First-principles data

Compound, Space group, Case, Theory, Remark, Result, lab value
CaAl2, I4/mmm, -, DFT (PBEsol), -, cell volume per atom 22 A^3/atom, CaAl2 (Fd-3m): volume = 21.49 Å³/atom (diffraction)
In3Ga3S2Se4, -, 2D sheet, HSE06@PBE, doubtful, conduction band minimum below the vacuum level 3.9 eV, -
LiAgCl2, "R-3m, No. 166", uniaxial strain ∥ [1-100]: +1.6%, HSE06@PBE, -, calculated Eg 4.1 eV, -
ZrPbPBr, -, 2D sheet, HSE06 hybrid DFT, -, calculated Eg 0.0 eV, -
ordered AlP0.75Sb0.25, "Cm, No. 8", -, PBE0+D3(BJ)-ATM, -, calculated Eg 2.0 eV, -
ordered CuBr1.5I0.5, "P-6m2, No. 187", -, SevenNet-0 (machine-learned potential), without LO-TO splitting, maximum zone-center phonon frequency (no LO-TO splitting) 170 cm⁻¹, -
ordered Mg0.5Hg0.5In2S4, "F-43m, No. 216", +4.5% (110) biaxial strain, HSE06 hybrid DFT, -, calculated Eg 1.3 eV, -
cubic perovskite barium zirconium oxide, -, -1.5% (001) biaxial strain, AM05, -, strain energy per atom 7.567 meV per atom; mean in-plane stress σ∥ (positive = tensile) -5.747 GPa, -
chalcopyrite magnesium silicon nitride, "I-42d, No. 122", -, SCAN, doubtful: the differences between the cells may be largely numerical noise or rounding, average electron effective mass 0.42 m_e, -
In5AlP6, "P-4m2, No. 115", uniaxial strain ∥ [001]: +1.2%, DFT (PBE), -, average electron effective mass 0.07 m_e, -
Ge2BiGaTe5, P3m1, P3m1 order with 10% unlike pairs, optB86b-vdW, -, electronic density of states near the Fermi level (within about 0.4 eV) 0.344 states/eV per atom, -
ordered Ge0.75Si0.25, "R3m, No. 160", -, DFT-LDA, doubtful: it includes the strain energy of another functional's geometry, ΔEf 0.0 eV per atom, -